Simulation summary

When PdAu2In (P4/mmm) is calculated with MS0, the mean atomic volume is 17 Å^3/atom.
When CGe3Si (Imm2) is calculated with PBEsol, the mean atomic volume is 17 Å^3/atom.
As measured, unstrained TiAu (Pm-3m) has a volume of 17.23 Å³/atom (diffraction). We ran rVV10 on B19 TiAu (Pmma) (+1.5% biaxial strain parallel to (001)) and found that its mean atomic volume is 18 Å^3/atom.
Measurements on unstrained YN (Fm-3m) find a volume of 14.65 Å³/atom (diffraction). We ran r²SCAN on rock-salt YN (Fm-3m) (+1.5% uniaxial strain along [001]) and found that its mean atomic volume is 15 Å^3/atom.
As measured, HfCl4 (P2/c) has a volume of 27.35 Å³/atom (diffraction). When HfCl₄ (I4₁/amd) is calculated with PBEsol, the mean atomic volume is 22 Å^3/atom.
We ran LDA on Co2NiAl (P4/mmm) (at 12 GPa) and found that its mean atomic volume is 10 Å^3/atom.
We ran vdW-DF2 on MgAgP (P4/nmm) and found that its mean atomic volume is 20 Å^3/atom.
When GaScIn₂N₄ (I4/mmm) (P = 8 GPa) is calculated with r2SCAN+D3(BJ)-ATM+SOC, the mean atomic volume is 11 Å^3/atom.
We ran BEEF-vdW on GaAl₂BSb₄ (Pmm2) and found that its mean atomic volume is 27 Å^3/atom.
We ran vdW-DF3-opt1 on SrPtNi (Imma) and found that its mean atomic volume is 18 Å^3/atom.
We ran r2SCAN+D3(BJ)-ATM on Ba₂ZnO₂ClBr (I4mm) and found that its mean atomic volume is 21 Å^3/atom.
We ran r²SCAN on TaAu₅ (C2/m) and found that its mean atomic volume is 18 Å^3/atom.
When Mn3FeRh2 (P4/mmm) is calculated with SevenNet-0 (machine-learned potential), the mean atomic volume is 13 Å^3/atom.
We ran LDA on LiTaO₂ (P6₃/mmc) and found that its mean atomic volume is 9 Å^3/atom.
We ran r2SCAN+rVV10 on Ru₂NiAl₃ (P4/mmm) and found that its mean atomic volume is 13 Å^3/atom.
We ran PET-OMAD-S (machine-learned potential) on Cd₄S₃Te (Cm) ([100] axis strained uniaxially by -0.5%) and found that its mean atomic volume is 27 Å^3/atom.
When SOI₂ (P2₁/m) is calculated with SevenNet-l3i5+D3(BJ) (machine-learned potential), the mean atomic volume is 29 Å^3/atom.
We ran r2SCAN+D3(BJ) on MgCuAgHfTe₄ (I4̄) and found that its mean atomic volume is 31 Å^3/atom.
We ran rev-vdW-DF2 on HfSn₂C₃ (P3m1) and found that its mean atomic volume is 16 Å^3/atom.
When InGaAsSb (R3m) is calculated with PET-OMat-S (machine-learned potential), the mean atomic volume is 30 Å^3/atom.
We ran r2SCAN+SOC on Ta₃Ru (P4/mmm) and found that its mean atomic volume is 17 Å^3/atom.
When Bi₂In₂S₅O (P1) (-2.25% biaxial strain parallel to (010)) is calculated with PBEsol, the mean atomic volume is 23 Å^3/atom.
We ran r²SCAN on Sc5In3N8 (Pmmm) and found that its mean atomic volume is 12 Å^3/atom.
When Ga₃AlP₂Bi₂ (R3m) is calculated with PBEsol, the mean atomic volume is 26 Å^3/atom.
When AgNi₅ (Cmmm) is calculated with PET-OMat-S (machine-learned potential), the mean atomic volume is 12 Å^3/atom.
We ran PET-OMat-S (machine-learned potential) on ZrWSi (Fmmm) and found that its mean atomic volume is 16 Å^3/atom.
We ran HSE06 on Ba₂Cu₃AgO₄ (C2/m) and found that its mean atomic volume is 17 Å^3/atom.
As measured, TiO2 (P42/mnm) at ambient pressure has a volume of 10.40 Å³/atom (diffraction). When rutile TiO₂ (P4₂/mnm) (P = 2.5 GPa) is calculated with PET-OMat-S (machine-learned potential), the mean atomic volume is 11 Å^3/atom.
When HfNb₂TaC₄ (Pmm2) is calculated with optB88-vdW, the mean atomic volume is 12 Å^3/atom.
In the lab, unstrained PbO (P4/nmm) shows a volume of 19.83 Å³/atom (295 K, diffraction). We ran r2SCAN+rVV10 on alpha-PbO (P4/nmm) ([001] axis strained uniaxially by +3%) and found that its mean atomic volume is 20 Å^3/atom.
We ran optPBE-vdW on Ti₂CuSn (P4/mmm) and found that its mean atomic volume is 17 Å^3/atom.
When IrSbP (P2₁/c) (-1.5% biaxial strain parallel to (001)) is calculated with PBEsol, the mean atomic volume is 18 Å^3/atom.